Simulation summary

When PbCoFeMo (F-43m) is calculated with r2SCAN-L, the magnetic moment per atom is 0.75 Bohr magnetons per atom.
We ran HSE12s on wolframite-type nickel(II) molybdate (-2% biaxial strain in the (010) plane) (remark: not the ground state) and found that its magnetic moment per atom is 0.33 Bohr magnetons per atom.
When VHfN2 (I41/amd) is calculated with SOGGA (remark: not the ground state), the magnetic moment per atom is 0.20 Bohr magnetons per atom.
When Nd2Ni2GeSi (P-6m2) is calculated with HSE06, the magnetic moment per atom is 1.10 Bohr magnetons per atom.
We ran r²SCAN on spinel nickel orthogermanate (+2% biaxial strain in the (001) plane) and found that its magnetic moment per atom is 0.57 Bohr magnetons per atom.
We ran LDA (VWN) on NiPtCo2 (I4/mmm) (-1% biaxial strain in the (100) plane) and found that its magnetic moment per atom is 1.12 Bohr magnetons per atom.
We ran WC on MnCaF6 (R-3) (+1.5% biaxial strain in the (0001) plane, other dimensions held) and found that its magnetic moment per atom is 0.38 Bohr magnetons per atom.
We ran HSE06 on Rb2MnGeS4 (I-42m) and found that its magnetic moment per atom is 0.00 Bohr magnetons per atom.
When manganese monogermanide (P6/mmm) (on the lattice of MnSn) is calculated with r²SCAN, the magnetic moment per atom is 1.73 Bohr magnetons per atom. Experimentally, unstrained MnGe (cubic B20 (FeSi type), P213) has a saturation moment per atom of 1 μB (ceramic, high-field magnetisation).
We ran vdW-DF-cx on NiPt2Sc (Cmmm) and found that its magnetic moment per atom is 0.12 Bohr magnetons per atom.
When Au2Ti (I4/mmm) (+1.2% biaxial strain in the (100) plane) is calculated with LDA, the magnetic moment per atom is 0.09 Bohr magnetons per atom.
When NaRuF6 (P312) is calculated with PBEsol, the magnetic moment per atom is 0.38 Bohr magnetons per atom.
When cubic perovskite FeBaO3 (+2.4% biaxial strain in the (111) plane) is calculated with LDA, the magnetic moment per atom is 0.69 Bohr magnetons per atom. In experiments on unstrained FeBaO3 (cubic perovskite, Pm-3m), the saturation moment per atom is 0.7 μB (powder, in a saturating field, magnetisation).
We ran WC on D03 Fe3Ge (-2.4% uniaxial strain along [111]) and found that its magnetic moment per atom is 1.50 Bohr magnetons per atom. As measured, unstrained Fe3Ge (Fm-3m) has a saturation moment per atom of 1.323 μB (saturation magnetisation).
When Al2Co3V (P4/mmm) (-1.2% uniaxial strain along [001]) is calculated with TASK, the magnetic moment per atom is 0.38 Bohr magnetons per atom.
We ran WC on FePb2O2F2 (I4/mmm) and found that its magnetic moment per atom is 0.49 Bohr magnetons per atom.
When RhFeZr2 (Cmmm) is calculated with HSE06, the magnetic moment per atom is 0.42 Bohr magnetons per atom.
We ran PBEsol on Zn3MnO4 (P-43m) and found that its magnetic moment per atom is 0.62 Bohr magnetons per atom.
When Co4Ga3Ge (P4/mmm) (+1% uniaxial strain along [110]) is calculated with AM05, the magnetic moment per atom is 0.19 Bohr magnetons per atom.
When paramontroseite vanadium(IV) oxide (Pnma) (+1% biaxial strain in the (001) plane) is calculated with r²SCAN, the magnetic moment per atom is 0.33 Bohr magnetons per atom.
When RhAu (I41/amd) is calculated with r²SCAN, the magnetic moment per atom is 0.55 Bohr magnetons per atom.
When NiC2N2SeS (Cm) (-1.5% uniaxial strain along [010]) is calculated with r²SCAN, the magnetic moment per atom is 0.29 Bohr magnetons per atom.
We ran PBEsol on Y2Mn2CoNiGe4 (C222) and found that its magnetic moment per atom is 0.50 Bohr magnetons per atom.
When InMn2Y (R3m) is calculated with r²SCAN (remark: doubtful: it relaxed to a cell whose proportions differ from the given one's by over 8%), the magnetic moment per atom is 1.82 Bohr magnetons per atom.
When CrZr2N (R-3m) is calculated with PBEsol, the magnetic moment per atom is 0.42 Bohr magnetons per atom.
We ran optB88-vdW on RhMn (Pmma) and found that its magnetic moment per atom is 0.00 Bohr magnetons per atom.
We ran optB88-vdW on VHf4S6Se4 (P3m1) and found that its magnetic moment per atom is 0.07 Bohr magnetons per atom.
We ran HSE06 on anti-ThCr2Si2-type BiGd2O2 (+2% biaxial strain in the (001) plane, other dimensions held) and found that its magnetic moment per atom is 2.80 Bohr magnetons per atom.
When rhombohedral BFO (-1.5% uniaxial strain along [0001]) is calculated with r²SCAN, the magnetic moment per atom is 0.00 Bohr magnetons per atom. Experimentally, BiFeO3 (perovskite) has a saturation moment per atom of 0.01 μB (in a saturating field, 5 K, weak ferromagnetism of canted antiferromagnet, epitaxial film, SQUID magnetometry).
We ran LDA on full-Heusler Fe2TiGe (Fm-3m) (on the lattice of TiFe2Si) and found that its magnetic moment per atom is 0.00 Bohr magnetons per atom.
When PtNiMnSc (F-43m) is calculated with HISS, the magnetic moment per atom is 1.50 Bohr magnetons per atom.
When CuGdO2 (P63/mmc) (-3% biaxial strain in the (0001) plane) is calculated with PBEsol+D3, the magnetic moment per atom is 1.75 Bohr magnetons per atom.